Computed values

[HSE06@PBE] Zn2SSe [Cm], +3.6% shear strain between [001] and [010]: calculated direct gap E_g,dir = 2.722 eV
[PBE] Y₃In₂AlN₆ [P4mm]: calculated E_gap = 0.48 eV
[PBE] ScInGaN3 [C2/c]: average volume per atom = 11.5 Å³ per atom
[MACE-MPA-0 (machine-learned potential)] AgNO₃ [R3̄c] (remark: doubtful: it relaxed to a cell whose proportions differ from the given one's by over 8%): average volume per atom = 14.4 Å³ per atom [experiment: AgNO3 (Pbca): volume 12.97 Å³/atom (diffraction)]
[PBEsol] rock-salt HfN [Fm3̄m]: E_f = -1.95 eV/atom [experiment: formation enthalpy -88.2 kcal/mol, or -1.91 eV/atom (B1, 298 K)]
[r2SCAN+rVV10] WCrB₈ [C2/m] (remark: doubtful: it includes the strain energy of another functional's geometry): E_f = -0.17 eV/atom
[PBEsol] ScInGa₂O₆ [P3̄m1]: unit cell dimension a = 3.311 Å, c-axis lattice parameter = 11.88 Å, density ρ = 5.816 g/cm3, mean NN distance = 1.980 Å, shortest O nearest-neighbour distance = 1.912 Å, longest O–neighbour distance in the first coordination sphere = 2.188 Å
[PBE] CdCl₂, two-dimensional crystal, +3% in-plane uniaxial strain perpendicular to the shortest lattice vector: valence band maximum below the vacuum level = 8.01 eV
[LAK] SiGe₃ [P3m1]: average volume per atom = 23.2 Å³ per atom
[PBEsol] VO₂(B): E_f = -2.47 eV/atom [experiment: V2O4 (P21/c): formation enthalpy -342 kcal/mol, or -2.47 eV/atom (298 K)]
[GFN1-xTB (tight binding)] GeSi₂N₄ [Imma], -0.8% equibiaxial strain in (001): average volume per atom = 9.3 Å³ per atom
[PET-OMat-S (machine-learned potential)] WMo₃S₈ [Pmm2] (remark: doubtful: it includes the strain energy of another functional's geometry): E_f = -0.86 eV/atom
[PBEsol] BaPbZrHfO6 [Pmm2], on the lattice of BaPbZrTiO6: mean NN distance = 2.139 Å, avg. NN distance at the Hf site (5 neighbors) = 2.013 Å
[PBEsol] TaI₄ [P4/mcc]: average volume per atom = 44.0 Å³ per atom
[LDA] MoN [P6₃/mmc]: unit cell dimension a = 2.818 Å, c-axis lattice parameter = 11.23 Å, density ρ = 9.459 g/cm3, mean NN distance = 2.134 Å, shortest Mo nearest-neighbour distance = 2.119 Å, longest Mo–neighbour distance in the first coordination sphere = 2.179 Å [experiment: MoN (hexagonal): density 9.18 g/cm³ (theoretical (full) density)]
[WC] Hg₂STe [P3m1]: calculated E_gap = 0.00 eV